We ran DFT-r2SCAN on BaIrRhO6 [P312] (+0.5% uniaxial strain along [0001]) and found that its lattice parameter a is 5.270 Å, its c is 5.594 Å, its mass density is 6.521 g/cc, its mean NN distance is 2.018 Å, its minimum distance from Ir to its nearest neighbors is 1.928 Å and its longest center-to-vertex distance in the Ir coordination polyhedron is 1.928 Å.
When ordered NaIn0.5Ga0.5H2 [Amm2] (+0.8% uniaxial strain along [001]) is calculated with DFT-r2SCAN, the lattice parameter a is 4.569 Å, the unit-cell parameter b is 4.978 Å, the c is 11.43 Å, the mass density is 2.998 g/cc, the mean NN distance is 1.897 Å and the minimum distance from Na to its nearest neighbors is 2.413 Å.
When ordered ScIn0.5Ga0.5O3 [P-3m1] (at 3 GPa) is calculated with DFT-HSE06, the lattice parameter a is 3.346 Å, the c is 12.30 Å, the mass density is 5.155 g/cc, the mean NN distance is 2.049 Å, the minimum distance from O to its nearest neighbors is 1.932 Å and the longest center-to-vertex distance in the O coordination polyhedron is 2.196 Å.
We ran DFT-r2SCAN on Ga2PSb [Cm] and found that its lattice parameter a is 13.53 Å, its unit-cell parameter b is 4.092 Å, its c is 7.103 Å, its mass density is 5.012 g/cc, its mean NN distance is 2.436 Å and its angle β between the conventional lattice vectors a and c is 100.0 deg.
Experiment gives HfC (Fm-3m) a = 4.64 Å and a density of 12.7 g/cm³ (face-centred cubic, theoretical density). We ran DFT-PBEsol on rocksalt HfC [Fm-3m] and found that its lattice parameter a is 4.605 Å, its mass density is 12.96 g/cc, its mean NN distance is 2.303 Å and its average nearest-neighbor distance around Hf (CN = 6) is 2.303 Å.
When HfMoGe [Pnma] (+3% biaxial strain in the (100) plane) is calculated with DFT-r2SCAN, the lattice parameter a is 6.815 Å, the unit-cell parameter b is 3.636 Å, the c is 8.565 Å, the mass density is 10.86 g/cc, the mean NN distance is 2.659 Å and the minimum distance from Mo to its nearest neighbors is 2.607 Å.
Experiment gives Bi2O2Se (I4/mmm) a = 3.886, c = 12.207 Å (high-resolution X-ray diffraction). We ran DFT-PBEsol on Bi2O2Se [I4/mmm] and found that its lattice parameter a is 3.874 Å, its c is 12.15 Å, its mass density is 9.629 g/cc, its mean NN distance is 2.504 Å and its average nearest-neighbor distance around Se (CN = 20) is 3.521 Å.
When In2Ga2N3Sb [R3m] (at 4 GPa) is calculated with DFT-r2SCAN, the lattice parameter a is 3.329 Å, the c is 41.98 Å, the mass density is 6.588 g/cc, the mean NN distance is 2.110 Å, the minimum distance from Ga to its nearest neighbors is 1.934 Å and the longest center-to-vertex distance in the Ga coordination polyhedron is 2.020 Å.
We ran DFT-r2SCAN on ScGaAlN3 [Imm2] (-2% biaxial strain in the (001) plane) and found that its lattice parameter a is 2.944 Å, its unit-cell parameter b is 4.265 Å, its c is 9.069 Å, its mass density is 5.358 g/cc, its mean NN distance is 2.049 Å and its minimum distance from N to its nearest neighbors is 2.012 Å.
When SnSi3 [P-6m2] (+0.5% uniaxial strain along [0001]) is calculated with DFT-r2SCAN, the lattice parameter a is 4.021 Å, the c is 13.44 Å, the mass density is 3.583 g/cc, the mean NN distance is 2.424 Å, the minimum distance from Sn to its nearest neighbors is 2.531 Å and the longest center-to-vertex distance in the Sn coordination polyhedron is 2.615 Å.
Measurements on HgI (I4/mmm) find a = 4.93 Å (tetragonal). We ran rVV10 on HgI [I4/mmm] (remark: doubtful) and found that its lattice parameter a is 4.558 Å.
In experiments on unstrained RhAl (CsCl type, Pm-3m), a = 2.986 Å. In experiments on unstrained RhAl (Pm-3m), the density is 8.1 g/cm³ (X-ray). When B2 RhAl [Pm-3m] (+2% biaxial strain in the (111) plane) is calculated with DFT-r2SCAN, the lattice parameter a is 3.005 Å, the mass density is 7.954 g/cc, the mean NN distance is 2.545 Å, the minimum distance from Al to its nearest neighbors is 2.545 Å, the longest center-to-vertex distance in the Al coordination polyhedron is 2.621 Å and the strain perpendicular to the (111) plane is -1.294 %.
When Hf2SiO [P63/mmc] (+0.5% biaxial strain in the (0001) plane) is calculated with DFT-r2SCAN, the lattice parameter a is 3.044 Å, the c is 14.53 Å, the mass density is 11.43 g/cc, the mean NN distance is 2.424 Å, the minimum distance from Si to its nearest neighbors is 2.762 Å and the longest center-to-vertex distance in the Si coordination polyhedron is 3.044 Å.
In the lab, InP (F-43m) shows a density of 4.8 g/cm³ (given as specific gravity). We ran DFT-r2SCAN on NaCl-type InP and found that its lattice parameter a is 5.495 Å, its mass density is 5.835 g/cc, its mean NN distance is 2.748 Å, its minimum distance from P to its nearest neighbors is 2.748 Å and its longest center-to-vertex distance in the P coordination polyhedron is 2.748 Å.
When ordered Cd0.6Zn0.4S0.2Te0.8 [Cm] (-1.2% biaxial strain in the (010) plane) is calculated with DFT-HSE06, the lattice parameter a is 14.48 Å, the unit-cell parameter b is 4.465 Å, the c is 10.69 Å, the mass density is 5.572 g/cc, the mean NN distance is 2.604 Å and the minimum distance from Te to its nearest neighbors is 2.643 Å.
We ran r²SCAN+rVV10 on CdGe2I6 [C2/m] and found that its lattice parameter a is 18.45 Å, its unit-cell parameter b is 4.232 Å, its c is 8.480 Å, its mass density is 5.259 g/cc, its mean NN distance is 2.989 Å and its angle β between the conventional lattice vectors a and c is 103.5 deg.
We ran DFT-r2SCAN on NaZnBN2 [I-4m2] and found that its lattice parameter a is 3.960 Å, its c is 9.005 Å, its mass density is 2.992 g/cc, its mean NN distance is 1.675 Å and its average nearest-neighbor distance around Zn (CN = 4) is 2.180 Å.
When Cd4Hg2STe5 [P3m1] (+1% biaxial strain in the (0001) plane) is calculated with DFT-r2SCAN, the lattice parameter a is 4.616 Å, the c is 22.14 Å, the mass density is 6.182 g/cc, the mean NN distance is 2.774 Å, the minimum distance from S to its nearest neighbors is 2.542 Å and the longest center-to-vertex distance in the S coordination polyhedron is 2.731 Å.
In experiments on CuAlO2 (P63/mmc), a = 2.858, c = 11.293 Å (diffraction). In experiments on CuAlO2 (rhombohedral, R-3m), the density is 5.104 g/cm³ (X-ray). When 2H-CuAlO2 [P63/mmc] is calculated with DFT-r2SCAN, the lattice parameter a is 2.843 Å, the c is 11.31 Å, the mass density is 5.138 g/cc, the mean NN distance is 1.875 Å and the average nearest-neighbor distance around Al (CN = 6) is 1.903 Å.
We ran DFT-r2SCAN on MoNi5 [P-62m] and found that its lattice parameter a is 4.363 Å, its c is 4.068 Å, its mass density is 9.644 g/cc and its mean NN distance is 2.489 Å.
When unstrained Mg2SiO4 (forsterite, Pnma) is measured, the density is 3.22 g/cm³ (specific gravity). We ran DFT-r2SCAN on Mg2SiO4 [P-3m1] (+1.5% biaxial strain in the (0001) plane) and found that its lattice parameter a is 6.014 Å, its c is 4.748 Å, its mass density is 3.142 g/cc, its mean NN distance is 1.774 Å, its minimum distance from Si to its nearest neighbors is 1.617 Å and its longest center-to-vertex distance in the Si coordination polyhedron is 1.659 Å.
When BaAu2InSn [I-4m2] is calculated with DFT-r2SCAN, the lattice parameter a is 4.701 Å, the c is 11.90 Å, the mass density is 9.657 g/cc and the mean NN distance is 2.976 Å.
Measurements on TiSi2 (Fddd) find a = 4.8, b = 8.268, c = 8.552 Å (diffraction, on the paper's own axes). Measurements on unstrained TiSi2 (orthorhombic, Fddd) find a density of 4.13 g/cm³ (X-ray density). We ran DFT-r2SCAN on C54 TiSi2 [Fddd] (-1.2% uniaxial strain along [100]) and found that its lattice parameter a is 4.719 Å, its unit-cell parameter b is 8.231 Å, its c is 8.548 Å, its mass density is 4.163 g/cc, its mean NN distance is 2.526 Å and its minimum distance from Si to its nearest neighbors is 2.516 Å.
When CsLiCdTe2 [I-4m2] is calculated with DFT-HSE06, the lattice parameter a is 4.664 Å, the c is 15.89 Å, the mass density is 4.876 g/cc, the mean NN distance is 3.096 Å and the average nearest-neighbor distance around Te (CN = 4) is 2.862 Å.